Simulation summary

compound  symmetry  system  method  volume [Å³ per atom]  lab value
Hf2O8SiTi  No. 119  6 GPa  PET-OMat-S+D3(BJ) (machine-learned potential)  11  -
K2Mg2Si2O7  P-31m  at 4.5 GPa  GGA-PBEsol  11  -
intermetallic MgZrPd2  No. 139  -  GGA-PBEsol  17  -
NiAs-type IrSb  -  -  GGA-PBEsol  19  -
bismuthinite (Bi2S3)  -  under biaxial strain of +1.5% in the (100) plane  HSE06+D3(BJ)  24  unstrained Bi2S3 (Pnma): volume 25.36 Å³/atom (diffraction)
potassium sodium hafnium telluride (K2Na2HfTe4)  No. 21  -  GGA-PBEsol  40  -
rubidium gold selenide (RbAuSe)  No. 63  -  r²SCAN  33  volume 31.76 Å³/atom (diffraction)
intermetallic TiNb3Cu2Al6  No. 160  -  r²SCAN+D3(BJ)-ATM  15  -
intermetallic Nb2Mo3  No. 166  2 GPa  GGA-PBEsol  16  -
BS3Y  No. 12  under biaxial strain of +2.25% in the (001) plane  GGA-PBEsol  18  -
epsilon-NNi3  -  under biaxial strain of +2.4% in the (10-10) plane  GGA-PBEsol  10  -
MgZrPdGa  F-43m  -  GGA-PBEsol  17  -
C16 NiZr2  No. 140  ε_[110] = +2.25%, uniaxial  r²SCAN  18  unstrained NiZr2 (I4/mcm): volume 18.32 Å³/atom (diffraction)
intermetallic ZrPdNiSn  No. 216  -  SevenNet-0 (machine-learned potential)  17  -
CrB-type AlHf  No. 63  -  r²SCAN  19  -
bismuth niobium oxide (BiNbO4)  No. 15  -  SevenNet-0 (machine-learned potential)  14  BiNbO4 (P-1): volume 13.55 Å³/atom (diffraction)
AlAs5GaInSb2  No. 8  -  r²SCAN  27  -
magnesium molybdenum oxide (MgMo2O4)  No. 227  -  HISS  11  -
intermetallic PtPdAgGa  No. 99  -  GGA-PBEsol  15  -
BaGaOP  No. 156  -  r²SCAN  22  -
hafnium titanium indium boride (HfTi2InB)  No. 123  -  AM05  17  -
Gd2In  P63/mmc  -  GGA-PBEsol  28  volume 28.57 Å³/atom (diffraction)
BeCdGeOS3  No. 1  -  GGA-PBEsol  18  -
vanadium hafnium tantalum carbide (VHfTaC3)  No. 164  -  PET-OMAD-S (machine-learned potential)  11  -
cesium lead fluoride (CsPb2F5)  No. 139  ε_[100] = -0.8%, uniaxial  r²SCAN  19  -
As3In4Sb  No. 160  under biaxial strain of -0.5% in the (0001) plane  r²SCAN+SOC  30  -
intermetallic Au6In  No. 12  -  r²SCAN  18  -
titanium niobium boride (TiNb3B4)  No. 8  -  r²SCAN  11  -
intermetallic RuCuAl2  No. 225  -  PET-OMAD-S (machine-learned potential)  13  -
Br2Cs3N6Rb  No. 75  -  PET-OMat-S (machine-learned potential)  28  -
intermetallic Na4BaBi2  No. 166  -  PBEsol+D3(BJ)  30  -
CaMgO6WY  No. 8  -  r²SCAN  12  -